First-principles data

hafnium (Fm-3m, #225) by WC -> N(E) within ~0.2 eV of EF 1.428 states/eV per atom, average vF 4.789 10⁵ m/s
Ta3VO10 (Pm) by DFT (LDA) -> formation energy per atom -3.0 eV/atom
Zr2TaNbS4Se4, two-dimensional crystal, in-plane strain: +0.75%, biaxial by DFT-PBEsol -> elastic strain energy 1.041 meV atom⁻¹, mean in-plane stress (σxx + σyy)/2 (negative in compression) 0.725 N/m
cubic LaAlO3 (Pm-3m) by GW (G0W0 from PBE) -> theoretical minimum direct band gap 4.846 eV; vs experiment: LaAlO3 (perovskite, R-3c): band gap = 5.6 eV
CaMnF2I2 (R-3m) by DFT (LDA) -> net magnetization 0.8 Bohr magnetons per atom
Lu2YN3 (Immm, #71) by DFT-PBE -> lowest ω_opt(Γ) (< 0 if imaginary) 107.8 cm⁻¹
ErMn10P2 (Immm, #71) by DFT-PBE -> volume 12 Å³ per atom
MoAg (Cmmm, #65), ε = +2% along [001], all other strain components zero by DFT-PBE -> mean NN distance 2.663 Å, shortest bond length from Mo to its first coordination sphere 2.663 Å, maximum distance from Mo to its first-shell neighbors 3.363 Å
wurtzite mercury telluride by PBE0 (remark: doubtful: the k-mesh, or the interpolation on it, may be too coarse) -> theoretical minimum direct band gap 0.615 eV; vs experiment: HgTe (F-43m): band gap = 0.0 eV (300 K)
gold(I) oxide (Pn-3m, #224) by DFT-r2SCAN -> volume 18 Å³ per atom
NbW3Se8 (Imm2, #44), (010) biaxial strain, ε = -1% by DFT (LDA) -> theoretical band gap Eg 0.0 eV
lead chloride, two-dimensional crystal, in-plane strain: +3%, biaxial by DFT-PBEsol -> mean NN distance 2.913 Å, out-of-plane distance between the outermost atoms 2.812 Å, shortest bond length from Pb to its first coordination sphere 2.913 Å, maximum distance from Pb to its first-shell neighbors 2.913 Å
Ir2Si (P6_3/mmc, #194) by DFT-PBEsol -> lowest ω_opt(Γ) (< 0 if imaginary) -149.5 cm⁻¹
Ca5Ga2As6 (Pbam), +1.2% biaxial strain in the (100) plane by PBE0 -> theoretical minimum direct band gap 1.471 eV
Sc2GaN3 (C2/m), on the lattice of Sc2InN3 by DFT-PBE -> mean NN distance 2.252 Å, average of the 6 shortest interatomic distances from the Ga site 2.274 Å
Mo2C (Pbcn), at 2.5 GPa by CHGNet 0.3.0 (machine-learned potential) -> volume 12 Å³ per atom
Ge2SSe3 (C2), +2% biaxial strain in the (100) plane, other dimensions held by DFT-PBE -> mean NN distance 2.336 Å, shortest bond length from Ge to its first coordination sphere 2.267 Å, maximum distance from Ge to its first-shell neighbors 2.408 Å
CrMoN3F3 (Cm, #8) by DFT-PBEsol -> N(E) within ~0.2 eV of EF 0.221 states/eV per atom, spin polarization near EF 48.46 %, maximum site-projected spin moment 0.965 Bohr magnetons
beta-quartz silica by BKS (force field) -> bulk modulus B 173 GPa; vs experiment: bulk modulus = 54 GPa (high quartz, high-temperature phase)
Li2NbSe2 (Fmm2) by MS2 (remark: doubtful: it includes the strain energy of another functional's geometry) -> relative energy taking the P-4m2 atomic ordering with 67% unlike-species pairs as zero -85.50 meV atom⁻¹
SnGe (P6_3mc, #186) by GFN1-xTB (tight binding) -> GH 22.41 GPa, VRH-averaged elastic modulus E 60.28 GPa, relative total energy (Pmma phase taken as zero) 56.40 meV atom⁻¹, νH 0.345, empirical-model Hv 3.383 GPa, longitudinal sound speed in the polycrystalline material 4.109 km/s
hexagonal FeTe (P63/mmc), -1% uniaxial strain along [0001] by DFT-PBEsol -> unit-cell edge length a 4.022 Å, unit-cell edge length c 4.926 Å, crystal density 8.827 g cm⁻³, mean NN distance 2.546 Å, shortest bond length from Te to its first coordination sphere 2.629 Å, maximum distance from Te to its first-shell neighbors 2.629 Å; vs experiment: unstrained FeTe (NiAs type, P63/mmc): a = 3.8, c = 5.65 Å (composition may deviate from nominal); unstrained FeTe (tetragonal, P4/nmm): density = 6.8 g/cm³ (298 K)
kyawthuite (bismuth antimonate) (C2/c, #15), shear strain of +2.4% between the [010] and [001] directions by PBEsol+D3(BJ) -> theoretical minimum direct band gap 2.618 eV
Ru2Si (Pnma) by SevenNet-l3i5 (machine-learned potential) -> volume 13 Å³ per atom
Sn5ZnO6 (P4mm) by HSE06@PBE -> theoretical minimum direct band gap 2.079 eV
Li4NiHg2Sn (R3m), -0.8% uniaxial strain along [0001] by DFT-PBEsol -> N(E) within ~0.2 eV of EF 0.332 states/eV per atom, elastic strain energy 0.326 meV atom⁻¹, uniaxial stress (+ tensile, − compressive) -0.754 GPa
zinc-blende GeC (F-43m), -1.5% biaxial strain in the (110) plane by DFT-PBEsol -> electron band mass 0.32 mₑ
CuAlCr4S8 (F-43m), at 8 GPa by DFT-PBE -> N(E) within ~0.4 eV of EF 0.125 states/eV per atom, spin polarization near EF 25.63 %, maximum site-projected spin moment 2.888 Bohr magnetons; vs experiment: CuAlCr4S8 (F-43m) at ambient pressure: ordered moment = 2.2 μB (for Cr, 2 K, powder neutron diffraction)
tetragonal strontium zirconate (I4/mcm, #140) by DFT-HSE06 -> theoretical band gap Eg 5.2 eV
Cd4S3Se (P-43m, #215), uniaxially strained by +2% along [110] by DFT-PBE -> electron band mass 0.10 mₑ
KInH2O2 (Pm, #6) by SevenNet-l3i5 (machine-learned potential) (remark: doubtful: it relaxed to a cell whose proportions differ from the given one's by over 8%) -> formation energy per atom -1.0 eV/atom
tungsten triselenide (P-42_1m, #113) by r²SCAN+D3(BJ) -> formation energy per atom 0.0 eV/atom